DFT results

hexagonal GePd3Si2Ti3 [P-62m, no. 189]; r2SCAN meta-GGA; lattice constant a 6.449 Å; lattice constant c 3.775 Å; density 7.225 g/cm³; mean distance to the nearest neighbour 2.516 Å; shortest distance from Ti to its first shell of neighbours 2.692 Å; longest distance from Ti to its first shell of neighbours 3.354 Å
hexagonal close-packed Y; DFT (PBE); volume 32.8 Å³ per atom [expt.: volume 33.01 Å³/atom (diffraction)]
rhombohedral I2Ni [R-3m, no. 166], under 3 GPa pressure; DFT-LDA; density of states within about 0.2 eV of the Fermi level 0.910 states/eV per atom; mean Fermi velocity 3.050 10⁵ m/s; spin polarisation near the Fermi level 6.44 %; largest spin moment on one atom 0.850 μB [expt.: I2Ni (R-3m) at ambient pressure: ordered moment 1.6 μB (for Ni, 4.2 K, neutron diffraction)]
monoclinic Ca3CuO6V [C2/c, no. 15]; PBE+U; lattice constant a 8.983 Å; lattice constant b 9.286 Å; lattice constant c 6.517 Å; β of the conventional cell 92.50 °
MoS4Sn, isolated sheet; DFT (PBE); density of states within about 0.2 eV of the Fermi level 0.395 states/eV per atom
hexagonal BInN2 [P-6m2, no. 187]; PET-OMAD-S (machine-learned potential) (remark: without LO-TO splitting); top optical phonon 827 cm⁻¹
cubic O3PbTi [Pm-3m, no. 221], same cell size and shape as PbZrO3; GW (G0W0@PBE); theoretical band gap 2.57 eV
kesterite Cu2Se4SnZn, under 2 GPa pressure; DFT (PBE); lattice constant a 5.706 Å; lattice constant c 11.40 Å; density 5.610 g/cm³; mean distance to the nearest neighbour 2.442 Å; shortest distance from Zn to its first shell of neighbours 2.465 Å; longest distance from Zn to its first shell of neighbours 2.465 Å [expt.: Cu2Se4SnZn (tetragonal, I-4) at ambient pressure: a = 5.693, c = 11.33 Å, density 5.68 g/cm³ (experimental)]
Cl6LuY, isolated sheet, +0.75% in-plane biaxial strain; HSE06@PBE; ionization potential 9.36 eV
rhombohedral Mo3Ta3W [R3m, no. 160], under biaxial strain of -0.75% in the (0001) plane; EAM (force field); volume 16.5 Å³ per atom
tetragonal GeHfO4 [P4/nbm, no. 125]; SCAN (remark: doubtful: it includes the strain energy of another functional's geometry); energy of formation -2.84 eV per atom
ScTaO4 [Pnc2], +1.6% uniaxial strain along [001], other dimensions held; DFT (PBEsol); lowest optical phonon at the zone centre (negative if imaginary) 130.8 cm⁻¹
monoclinic ordered MgGe0.5Si0.5O3 [Cc, no. 9], under biaxial strain of -1.2% in the (010) plane; DFT (PBEsol); lattice constant a 9.400 Å; lattice constant b 8.999 Å; lattice constant c 5.026 Å; density 3.917 g/cm³; mean distance to the nearest neighbour 1.748 Å; shortest distance from Mg to its first shell of neighbours 1.990 Å
monoclinic O4TaY [P21, no. 4], under biaxial strain of -1% in the (010) plane; DFT (PBE); theoretical band gap 3.09 eV [expt.: O4TaY (P2/c): optical gap 5.1 eV (at an unstated temperature, from absorption and luminescence, on a powder)]
trigonal GeO8Si2Zr [P3m1, no. 156]; r2SCAN meta-GGA; hole mass (harmonic mean over directions) 2.036 m_e
Ti3AlSi2 [P63/mmc]; r2SCAN meta-GGA (remark: doubtful: it includes the strain energy of another functional's geometry); energy of formation -0.30 eV per atom